Simulation summary

We ran SevenNet-0 (machine-learned potential) on Y8ON in P-1, no. 2 (SL with (m, n) = (2, 2)) and found that its volume is 30.2 Å³ per atom.
We ran mBEEF on SrCuAlN in P4/nmm, no. 129 (remark: doubtful) and found that its density of states within about 0.4 eV of the Fermi level is 0.282 states/eV per atom.
When hexagonal close-packed Ti is calculated with DFT (PBEsol), the volume is 16.6 Å³ per atom. As measured, it has a volume of 17.66 Å³/atom (diffraction).
We ran hybrid DFT (HSE06) on Ca2LiCdGa6 in P-4m2, no. 115 (SL with (m, n) = (2, 2)) (remark: doubtful: it includes the strain energy of another functional's geometry) and found that its energy of formation is -0.39 eV per atom.
When Ti6SnGeN2 in C2/m (2 + 2 superlattice) is calculated with DFT (PBEsol), the volume is 13.8 Å³ per atom.
When ordered Mg0.75Zn0.25Se0.5S0.5 in Cmm2, no. 35 (SL with (m, n) = (1, 1)) is calculated with DFT (PBEsol), the volume is 23.4 Å³ per atom.
We ran DFT (PBEsol) on Ru2P2SeS in Pc (2 + 2 superlattice) and found that its theoretical band gap is 0.48 eV.
When ZnSnTe2 in R-3m, no. 166 (SL with (m, n) = (2, 2)) is calculated with hybrid DFT (HSE06), the theoretical band gap is 0.00 eV.
When ordered AgAl0.5Ga0.5S2 in P3m1, no. 156 (SL with (m, n) = (3, 3)) is calculated with hybrid DFT (HSE06), the mean electron mass is 0.43 electron masses.
We ran DFT (r2SCAN) on Ti2CuZn3 in R-3m and found that its volume is 14.4 Å³ per atom.
When ordered Cu2Sn0.5Ge0.5S3 in P1, no. 1 (SL with (m, n) = (2, 2)) is calculated with DFT (PBEsol), the volume is 18.8 Å³ per atom.
When Ta8MnFeP2 in P422, no. 89 (SL with (m, n) = (1, 1)) is calculated with DFT (r2SCAN) (remark: doubtful: it includes the strain energy of another functional's geometry), the energy of formation is -0.34 eV per atom.
When SrPtSn2Ge in I4mm, no. 107 is calculated with DFT (LDA), the density of states within about 0.4 eV of the Fermi level is 0.306 states/eV per atom.
We ran AM05 on Ag8InSbBi2 in P-4m2 (1 + 1 superlattice) and found that its density of states within about 0.4 eV of the Fermi level is 0.351 states/eV per atom.
When SrCaIr2 in Pmc21 is calculated with DFT (LDA), the density of states within about 0.4 eV of the Fermi level is 0.559 states/eV per atom.
When Hf2Sn2S2Se5Te in P3m1 (4 + 4 superlattice) is calculated with r2SCAN+D3(BJ), the density of states within about 0.4 eV of the Fermi level is 0.133 states/eV per atom.